Computed values

Task: estimate the r2SCAN meta-GGA result for NbWTe4 (Cm, no. 8) (remark: doubtful: it includes the strain energy of another functional's geometry).
Answer: ΔEf -0.29 eV per atom

Q: What does DFT-LDA give for CuPt-ordered InGaSb2(11-20) (11.4 Å thick film)?
A: The valence band maximum below the vacuum level is 4.61 eV.

Task: estimate the rev-vdW-DF2 result for zinc monoarsenide(001) (Pbca, no. 61) (7.6 Å thick film).
Answer: electron affinity 4.14 eV

Q: What does r2SCAN meta-GGA give for In4AlSb5(010) (Cm, no. 8) (6.9 Å thick film)?
A: The specific surface energy is 0.50 J m⁻².

Q: What does PET-OMat-S+D3(BJ) (machine-learned potential) give for Sc4InN5 (I4/mmm, no. 139)?
A: The Hill shear modulus is 138.6 GPa, the aggregate Young's modulus Y (VRH) is 336.5 GPa, the elastic modulus C11 is 401.7 GPa, the elastic modulus C12 is 84.63 GPa, the elastic modulus C13 is 110.2 GPa and the elastic modulus C33 is 350.8 GPa.

Task: estimate the DFT-LDA result for a substitutional In impurity at the Si site in GeSi2N4 (I-42d, no. 122) (with 25% indium).
Answer: computed largest energy gap near the Fermi level 1.827 eV and computed HOMO-LUMO gap 0.000 eV

Task: estimate the DFT (PBEsol) result for the (100) surface of Ba2CdAs2 (Cmc21) (4.6 Å film).
Answer: valence band maximum below the vacuum level 2.60 eV

Q: What does DFT (PBE) give for a substitutional Co impurity at the Fe site in sodium iron arsenide (P4/nmm, no. 129) (1/8 substitution)?
A: The N(E) within ~0.4 eV of EF is 0.577 states/eV per atom.

Task: estimate the DFT-LDA result for a 2D sheet of boron nitride (P-6m2, no. 187) (1-layer).
Answer: electron affinity 1.57 eV
Experiment gives BN (cubic, F-43m) an electron affinity of -0.3 eV.

Q: What does r2SCAN meta-GGA give for Ti4Ge2Ni3Si3 (C2, no. 5)?
A: The V/N is 14.0 Å³/atom.

Q: What does DFT-LDA give for Mn2FeNi (P4mm, no. 99) (remark: doubtful)?
A: The computed Eg is 0.00 eV.

Q: What does DFT-LDA give for a substitutional Se impurity at the N site (site 2 of 6) in AlB5N6 (Cm, no. 8) (1/18 substitution) (remark: doubtful: it includes the strain energy of another functional's geometry)?
A: The ΔE_sub is 5.19 eV.

Task: estimate the HSE06@PBE result for CdZnSe2(11-20) (R3m, no. 160) (6.1 Å thick film).
Answer: electron affinity 3.59 eV

Task: estimate the r2SCAN meta-GGA result for TaMo (Cmmm, no. 65).
Answer: N(E) within ~0.4 eV of EF 0.679 states/eV per atom

Task: estimate the r2SCAN meta-GGA result for a substitutional vanadium impurity at the Mo site in potassium orthomolybdate (Fd-3m, no. 227) (with 12.5% vanadium).
Answer: total magnetic moment per cell 1 Bohr magnetons and largest local magnetic moment (spin contribution) 0.241 Bohr magnetons

Q: What does PBE0@PBE give for wurtzite-derived magnesium germanium nitride(010) (16.6 Å thick film)?
A: The computed Eg^dir is 4.268 eV.
Measurements on MgGeN2 (Pna21) find a band gap of 4.28 eV (film, optical transmittance).

Task: estimate the r2SCAN meta-GGA result for TiCrC2 (R-3m, no. 166).
Answer: V/N 9.1 Å³/atom

Task: estimate the PBE+D3(BJ) result for ScBiSb2Te6 (Pm, no. 6).
Answer: ΔEf -0.42 eV per atom

Q: What does HSE03 give for HfTiZr2O8 (C222)?
A: The computed largest energy gap near the Fermi level is 4.358 eV and the computed HOMO-LUMO gap is 4.358 eV.

Q: What does rigid-ion Morse (force field) give for SnGeO4 (P21/c, no. 14)?
A: The V/N is 10.6 Å³/atom.

Q: What does PBE+D3(BJ) give for a neutral Mo interstitial in W2MoReS8 (Pmm2, no. 25) (24-atom supercell, elemental reference states)?
A: The defect formation enthalpy ΔHf is 1.76 eV.

Q: What does DFT (PBEsol) give for a substitutional As impurity at the C site in Si2CGe (P3m1, no. 156) (1/9 substitution) (remark: doubtful: it includes the strain energy of another functional's geometry)?
A: The ΔE_sub is -0.74 eV.

Q: What does HSE06 hybrid DFT give for YSc2InN4(100) (I-4m2, no. 119) (11.6 Å thick film)?
A: The computed Eg^dir is 1.959 eV.

Task: estimate the DFT-LDA result for a 2D sheet of Sn4S3Se (Pm, no. 6) (number of layers: 2) (remark: doubtful).
Answer: electron affinity 3.85 eV